Compound	Space group	Functional	Result	measured
Ti₂Sb (titanium antimonide)	No. 129	r²SCAN	ρλ along the worst axis 176 ×10⁻¹⁶ Ω m²	-
intermetallic SrIr₂PdGa₄	No. 166	r²SCAN	real part of the dielectric constant at a wavelength of 633 nm -8.2; ε″(633 nm) 17	-
Ba2InSbS5	Cmc21	r2SCAN+rVV10	barium 5p occupation number per atom 6.0; normalized first moment of the occupied Ba 5p projected density of states about the VBM -12.44 eV; indium 5s occupation number per atom 1.0; normalized first moment of the occupied In 5s projected density of states about the VBM -6.65 eV; indium 5p occupation number per atom 1.6; antimony 5s occupation number per atom 1.9	-
IrSrSiO₆	No. 149	r²SCAN	largest local spin moment inside an integration sphere 1.08 Bohr magnetons	-
BaSb₂Se₄	No. 9	r2SCAN+rVV10	normalized first moment of the occupied Se 4p projected density of states about the VBM -2.13 eV	-
intermetallic In₅Bi₃	No. 140	r2SCAN+rVV10	band center ε_6p − EF of occupied Bi states -2.59 eV	-
Mn3Cu4Ge2	P-62m	r²SCAN	C_abs/V of a small sphere in water (400–700 nm) 18 μm²/μm³; C_abs/V of a small sphere in water (700–1350 nm) 4.6 μm²/μm³	-
intermetallic SrAuAl₂	No. 63	r²SCAN	ρλ along the worst axis 37.0 ×10⁻¹⁶ Ω m²	-
intermetallic Pd₅Pt₂Zn₄	No. 12	r²SCAN	Pd 4d projected DOS at the Fermi level (states/eV per Pd atom) 0.30; Pt 5d projected DOS at the Fermi level (states/eV per Pt atom) 0.36; Zn 3d projected DOS at the Fermi level (states/eV per Zn atom) 0.007	-
ThNCl (thorium nitride chloride)	No. 129	r2SCAN shifted to the HSE06 gap	RI (long-wavelength limit) 2.29; ε∞ 5.25; refractive index at a wavelength of 589 nm 2.36; long-wavelength birefringence 0.063; double refraction for 589 nm light 0.069; V-number 27	-
CuSnAs₂ (copper tin arsenide)	No. 122	r²SCAN	density of states at the Fermi energy including spin-orbit interaction 0.56 per eV per atom	-
Ac(OH)3	P63/m	r²SCAN	non-SOC r2SCAN band gap 3.98 eV	-
intermetallic FePt₂Au	No. 123	r²SCAN	compression modulus 201 GPa	-
GdAg₂O₄ (gadolinium silver oxide)	No. 15	r²SCAN	silver 4d occupation number per atom 9.2; normalized first moment of the occupied Ag 4d projected density of states about the VBM -4.48 eV; gadolinium 5d occupation number per atom 1.1; normalized first moment of the occupied Gd 5d projected density of states about the VBM -3.67 eV; gadolinium 4f occupation number per atom 7.1; normalized first moment of the occupied Gd 4f projected density of states about the VBM -3.31 eV	-
TlCrSn₂Cl₈ (thallium chromium tin chloride)	No. 2	r2SCAN+U+rVV10	net magnetization 0.25 μ_B/atom	-
intermetallic Na₂Ba₃Pd	No. 65	r²SCAN	ħω_p 2.74 eV; RMS Fermi velocity 4.73 ×10⁵ m/s; bulk resistivity × electron mean free path 32.5 ×10⁻¹⁶ Ω m²; lowest plasma frequency ωp 2.22 eV; maximum plasma frequency 3.01 eV; product of resistivity and electron mean free path along the most favourable axis 28.1 ×10⁻¹⁶ Ω m²	-
La₆IrTe₅ (lanthanum iridium telluride)	No. 12	r2SCAN+rVV10	Js 0.037 T; spin polarisation P(EF) -57 %	-
intermetallic Mn₃Ni₅	No. 65	r²SCAN	elastic constant C11 258 GPa; elastic constant C12 131 GPa; elastic constant C13 138 GPa; elastic constant C22 237 GPa; elastic constant C23 123 GPa; elastic constant C33 230 GPa	-
Li3OsCl8	C222	r²SCAN	VB1–VB2 splitting in the spin channel of the VBM 0.00 eV	-
intermetallic Fe₂NiAl	No. 216	r2SCAN + SOC	spin magnetization 1.27 T	saturation moment per atom = 1.115 μB (inverse Heusler, Hg2CuTi type, SQUID magnetometry)
TlScP2S6	Fdd2	r2SCAN+rVV10	formation enthalpy -0.83 eV per atom	-
CeNa₈Si₆O₁₈	No. 166	HSE	calculated direct gap Eg^dir 3.95 eV; calculated Eg^SOC 3.87 eV	-
Sc6Sn2CN	P4/mmm	r²SCAN	formation enthalpy -1.10 eV per atom	-
Y8AsTe3S3	R-3m	r2SCAN+rVV10	elastic constant C11 132 GPa; elastic constant C12 38.5 GPa; elastic constant C13 51.2 GPa; elastic constant C33 113 GPa; elastic constant C44 54.0 GPa; elastic constant C14 -20.4 GPa	-
Tl₄Ce₃MnS₈ (thallium cerium manganese sulfide)	No. 166	r2SCAN+rVV10	magnitude of the Ce spin magnetic moment with spin-orbit coupling 0.70 Bohr magnetons; magnitude of the Mn spin magnetic moment with spin-orbit coupling 4.44 Bohr magnetons	-
intermetallic RuPdGa₂	No. 225	r²SCAN	ε″ (interband, 3 eV) 8.9; ε″ (interband, 5 eV) 6.9	-
FrAcMnSe₃ (francium actinium manganese selenide)	No. 63	r2SCAN+rVV10	normalized first moment of the occupied Se 4p projected density of states about the VBM -1.64 eV	-
Sr₂Pt₄SnSb₃ (strontium platinum tin antimonide)	No. 115	r²SCAN	volume 23.2 Å³ per atom	-
Sc2MnC3	Pbam	r²SCAN	mean Bader effective charge QB of Sc 1.71 e; mean Bader effective charge QB of Mn 0.89 e; mean Bader effective charge QB of C -1.44 e	-
Na₄PbF₆ (sodium lead fluoride)	No. 63	r²SCAN	shortest Na–F distance 2.21 Å; shortest Pb–F distance 2.42 Å	-
Tl₃PbIn₃Br₈ (thallium lead indium bromide)	No. 166	r2SCAN+rVV10	shortest Pb–Br distance 3.05 Å; shortest In–Br distance 3.27 Å; shortest Tl–Br distance 3.29 Å	-
intermetallic Mg₈Pd₂In₃	No. 65	r²SCAN	unscreened free-electron (Drude) plasma energy 5.26 eV; minimum unscreened plasma energy over polarizations 3.92 eV; energy of the lowest plasmon mode 10.65 eV; localized surface plasmon resonance quality factor −ε1/ε2 at 633 nm 0.92; absorptance averaged over the solar spectrum in the opaque limit 24 %; visible light transmittance of a 10 nm film 23 %	-